1. Pb6S5Se in No. 12, uniaxial strain ∥ [100]: -0.8%: SevenNet-l3i5 (machine-learned potential) strain energy per atom 0.267 meV per atom, uniaxial stress (tension positive) -0.385 GPa
2. Mg3Cu4Ga in No. 139: PET-OMat-S (machine-learned potential) (remark: without LO-TO splitting) highest optical phonon frequency at Γ 289 1/cm
3. beta-PbO, uniaxial strain ∥ [001]: -1.6%: HSE06+D3 computed E_g 3.1 eV; vs experiment: unstrained PbO (orthorhombic, Pbcm): band gap = 2.7 eV (indirect)
4. 4H-Ag in No. 194, shear strain of +3% between the [1-100] and [11-20] directions: EAM (force field) strain energy per atom 1.290 meV per atom, τ 0.808 GPa
5. ZrNbTa2Ge2 in P4mm: rSCAN density of states within about 0.2 eV of the Fermi energy 0.406 states/eV per atom
6. HfAs2 in No. 62: OFR2 average volume per atom 18 Å³ per atom
7. ZrMoNi2Si4 in P4mm: BLYP density of states within about 0.2 eV of the Fermi energy 0.718 states/eV per atom
8. CrN in I4/mmm: BEEF-vdW net magnetization 0.0 μ_B/atom
9. Cd2SnS2Te in No. 156: HSE06 (remark: doubtful: it includes the strain energy of another functional's geometry) ΔH_f -0.4 eV per atom
10. SnPtO4 in No. 65, +0.75% (100) biaxial strain: rev-vdW-DF2 computed E_g 0.0 eV
11. SnSeTe in No. 12: rVV10 average of the 6 shortest interatomic distances from the Sn site 2.982 Å
12. Ga4AlInN6 in No. 65, uniaxial strain ∥ [001]: +1.6%: rev-vdW-DF2 average volume per atom 10 Å³ per atom
13. Fe2Pt3Pd7 in No. 12, cell parameters taken from Fe2Pt3Ni7: HSE06 net magnetization 0.9 μ_B/atom
14. MoNi7 in P-6m2: MS-B86bl average volume per atom 11 Å³ per atom
15. L12 Ni3Ge: PET-OMat-S (machine-learned potential) average volume per atom 11 Å³ per atom
16. FePt3Ni12 in P4/mmm: r2SCAN (remark: doubtful: it includes the strain energy of another functional's geometry) ΔH_f -0.1 eV per atom
17. Zr6FeCd5 in No. 71, at 4 GPa: LDA density of states within about 0.4 eV of the Fermi energy 0.803 states/eV per atom
18. CaVAsO6 in No. 149: vdW-DF (remark: doubtful: it includes the strain energy of another functional's geometry) ΔH_f -2.1 eV per atom
19. Li4SnSiS6 in No. 1, uniaxial strain ∥ [100]: +3%: r²SCANh computed E_g 3.5 eV
20. Ga7P2N4Sb in R3m: HISS computed E_g 0.0 eV
21. YTaO4 in No. 115, at 7.5 GPa: SevenNet-0 (machine-learned potential) (remark: without LO-TO splitting) highest optical phonon frequency at Γ 707 1/cm; vs experiment: YTaO4 (C2/c) at ambient pressure: highest zone-centre phonon = 825 cm⁻¹ (powder, Raman at room temperature)
22. Ti2Sn in No. 194, -1.2% (10-10) biaxial strain: PBEsol computed E_g 0.0 eV
23. Sc4SbTe4 in No. 12, uniaxial strain ∥ [001]: +1%: PET-OMAD-S (machine-learned potential) strain energy per atom 0.394 meV per atom, uniaxial stress (tension positive) 0.483 GPa
24. Te in No. 58: rev-vdW-DF2 density of states within about 0.4 eV of the Fermi energy 0.321 states/eV per atom
25. TiPt2S2Se4 in No. 156, at 1.5 GPa: r²SCAN+D3(BJ) computed E_g 0.0 eV
26. BaCa2CuSi2O8 in No. 164: PBEsol+SOC net magnetization 0.1 μ_B/atom
27. cadmium dolomite (CdMgC2O6): r2SCAN average volume per atom 10 Å³ per atom; vs experiment: volume = 10.30 Å³/atom (diffraction)
28. Fe4CoZn5 in P4/mmm: PBEsol+DMFT computed E_g 0.0 eV
29. GaAlBP3 in No. 8, cell parameters taken from GaAlBAs3: HSE06 computed E_g 1.7 eV
30. ordered PbS0.5Se0.5 in No. 160: optPBE-vdW average volume per atom 30 Å³ per atom
31. VMnGa in No. 107: PBEsol average volume per atom 12 Å³ per atom
32. YLuTa2N4O2 in No. 42: WC hole effective mass (harmonic mean over directions) 0.322 m₀